Simulation summary

[r²SCAN] Ni3Sn-type lanthanum trialuminide: resistivity ρ at 300 K = 24.5 micro-ohm cm
[r²SCAN] copper, -2% uniaxial strain along [001]: resistivity ρ at 300 K = 1.7 micro-ohm cm [measured: unstrained Cu (Fm-3m): resistivity 1.72 μΩ cm (OFHC copper)]
[r²SCAN] tetragonal ordered Hf0.5Ti0.5Li (#99): resistivity ρ at 300 K = 38.2 micro-ohm cm
[r²SCAN] kotulskite (palladium monotelluride), -2.4% biaxial strain in the (10-10) plane: resistivity ρ at 300 K = 24.6 micro-ohm cm [measured: unstrained PdTe (NiAs-type hexagonal, P63/mmc): resistivity 61.7 μΩ cm (single crystal, 300 K, four-probe resistivity)]